According to DFT-HSE06, W3Ta2(110) in P4/mmm (9.0 Å thick film) has a DOS near EF (about ±0.2 eV) of 0.553 states/eV per atom.

At the DFT-r2SCAN level, PtCaSi(001) in P213 (9.5 Å thick film) shows a specific surface energy of 1.4 J/m2.

According to r2SCAN+rVV10, a substitutional Al impurity at the Sn site (AlSn) in SnGe2 in I41/amd (1 in every 10 substituted) has an energy of substitution of 0.0 eV.

According to vdW-DF-cx, neutral La on the Ir site (LaIr) in IrLaSr in P3m1 (27-site supercell, all Δμ = 0 relative to the elemental phases) (remark: doubtful: it includes the strain energy of another functional's geometry) has a defect formation enthalpy ΔHf of 1.2 eV.

At the OFR2 level, a neutral missing Li atom (VLi) in LiH2AsOF6 in Imma (44-site supercell, all Δμ = 0 relative to the elemental phases) (remark: doubtful: it includes the strain energy of another functional's geometry) shows a defect formation enthalpy ΔHf of 6.5 eV.

At the DFT-PBEsol level, AgCl in R3m shows an atomic volume of 25 Å³ per atom. Experimentally, AgCl (Fm-3m) has a volume of 21.33 Å³/atom (diffraction).

According to r2SCAN+SOC, a neutral missing Pt atom (VPt) (next to 2 Si) in Pt5Y2Si2 in P4/mmm (36-site supercell) has a DOS near EF (about ±0.4 eV) of 0.362 states/eV per atom.

At the PET-MAD-S 1.6 (machine-learned potential) level, the (11-20) surface of SrMgCu2Ga2 in P-3m1 (6.4 Å film) shows a specific surface energy of 1.0 J/m2.

At the DFT-HSE06 level, the (101) surface of PdFeOTe in P4/nmm (7.0 Å film) (remark: doubtful) shows an electron work function of 4.8 eV.

According to BLYP+D3, LuNa3Cl6 in R-3 has a directionally averaged hole effective mass (harmonic mean) of 1.136 m₀.

At the DFT-HSE06 level, PdCsBr3 in C2/m shows a formation energy of -1.2 eV/atom.

According to SCAN+rVV10, In2ScN3 in P-3m1 (remark: doubtful: it includes the strain energy of another functional's geometry) has a formation energy of -0.7 eV/atom.

According to r2SCAN+SOC, Pd4Pt5IrSi5 in C2 (small pair separation) (remark: doubtful: it includes the strain energy of another functional's geometry) has a pair binding energy (negative = bound) of -0.002 eV.

At the DFT-r2SCAN level, a substitutional Zr impurity at the Hf site (ZrHf) (14-fold site) in Hf4O in C2/c (1 in every 24 substituted) shows an energy of substitution of -0.1 eV.

According to DFT-r2SCAN, Zr2Sc2O7 in C2/m has an electron effective mass m* of 0.85 m₀.

At the r2SCAN+D3(BJ) level, ReMo3WS10 in Cm shows a DOS near EF (about ±0.4 eV) of 0.379 states/eV per atom.